r²SCAN run on La2 N3 Sc1 (No. 8) finished: calculated least direct gap = 0.93 eV
HSE run on K5Ag6TbCu2F32 (C2) (remark: 4f levels left out) finished: calculated least direct gap = 3.71 eV
r²SCAN run on dicalcium silicate (No. 70), treated as non-magnetic finished: calculated least direct gap = 5.16 eV
HSE run on Ag1 As1 Mo2 S3 (No. 6) finished: calculated least direct gap = 1.43 eV
r2SCAN+U+rVV10 run on NiW2O7 (Pnma) finished: calculated least direct gap = 2.47 eV
HSEsol run on Cu3AsS4 (I-42m) finished: calculated least direct gap = 1.24 eV, calculated band gap with spin-orbit coupling = 1.11 eV, density = 4.61 g/cm³, energy above competing phases = -33 meV/atom; vs experiment: band gap 1.2 eV, density 4.4 g/cm³ (luzonite)
r2SCAN+rVV10 run on Cr1 Hf1 O7 Ti1 (No. 5) finished: calculated least direct gap = 2.11 eV
r2SCAN+rVV10 run on Au2 O6 S2 Se4 (No. 12), treated as non-magnetic finished: calculated least direct gap = 0.55 eV
r²SCAN run on B2 Be1 O4 (No. 9) finished: calculated least direct gap = 8.64 eV
HSE run on molybdenum trisulfide (No. 148) finished: calculated least direct gap = 1.01 eV, calculated band gap with spin-orbit coupling = 0.82 eV
HSE run on Ir1 Na2 O6 Si1 (No. 14) finished: calculated least direct gap = 1.51 eV, density = 6.29 g/cm³, energy above competing phases = 227 meV/atom
r2SCANh run on cubic aluminum phosphide finished: calculated least direct gap = 4.44 eV, density = 2.35 g/cm³, energy above competing phases = -607 meV/atom; vs experiment: smallest direct gap 3.63 eV (zincblende, 4 K, optical), density 2.4 g/cm³ (cubic, 300 K)